Simulation summary

formula & space group & system & lab value & functional & remark & result \\
\hline
CoNiGeSi & Pm, No. 6 & 2/2 SL & - & PBE & - & average nearest-neighbor distance around Ni (CN = 10) 2.559 Å; average nearest-neighbor distance around Co (CN = 10) 2.531 Å \\
VTiC$_2$ & R$\bar{3}$m, No. 166 & - & - & PBEsol & - & density of states within about 0.4 eV of the Fermi energy 0.399 states/eV per atom \\
SrCaN & P2/m, No. 10 & 1/1 SL & - & r2SCAN & - & mass density 2.907 g/cm³; ⟨d$_{NN}$⟩ 2.478 Å; unit-cell parameter a 6.429 Å; unit cell dimension b 3.720 Å; cell length c 6.964 Å; ∠(a, c) of the conventional cell 103.6 deg \\
CsCaYTe$_3$ & Cmcm, No. 63 & - & - & PBE & - & hole conductivity effective mass (directional harmonic mean) 0.994 m_e \\
Ag$_2$PdSn & Pmn2$_1$, No. 31 & - & - & PET-OMat-S (machine-learned potential) & - & cell volume per atom 18 Å^3/atom \\
CaAlIn & P$\bar{4}$m2, No. 115 & 2/2 SL & - & PET-OMat-S (machine-learned potential) & - & E$_{form}$ -0.3 eV/atom \\
InAlSbAs & Pmm2 & - & - & SevenNet-0 (machine-learned potential) & - & cell volume per atom 30 Å^3/atom \\
D0a MoNi$_3$ & - & - & - & PET-OMat-S (machine-learned potential) & - & E$_{form}$ -0.1 eV/atom \\
ordered Al$_{0.5}$Ga$_{0.5}$N & P3m1, No. 156 & 1/1 SL & - & GW (G0W0 from PBE) & - & theoretical bandgap 4.3 eV \\
BaSrPt2AsP & P3m1 & 1 + 1 superlattice & - & PBEsol & - & density of states within about 0.4 eV of the Fermi energy 0.521 states/eV per atom \\
TiSnS$_2$TeSe & P3m1, No. 156 & 1/1 SL & - & r2SCAN+rVV10 & - & density of states within about 0.4 eV of the Fermi energy 0.160 states/eV per atom \\
TiNbSiGe & Pmm2, No. 25 & - & - & RPBE & doubtful: it includes the strain energy of another functional's geometry & E$_{form}$ -0.3 eV/atom \\
ordered GaSe$_{0.5}$S$_{0.5}$ & - & two-dimensional structure & - & HSE06@PBE & - & theoretical bandgap 3.1 eV \\
ZrCl & - & sheet, two layers, parallel, Cl over Zr & - & LDA & - & work function φ 4.1 eV \\
fluorite-type CoSi2 & Fm-3m & - & volume 12.87 Å³/atom (diffraction) & PBEsol & - & cell volume per atom 12 Å^3/atom \\
ZrTiSe$_2$S$_2$ & P$\bar{3}$m1, No. 164 & 2/2 SL & - & LDA & - & bulk modulus 43 GPa \\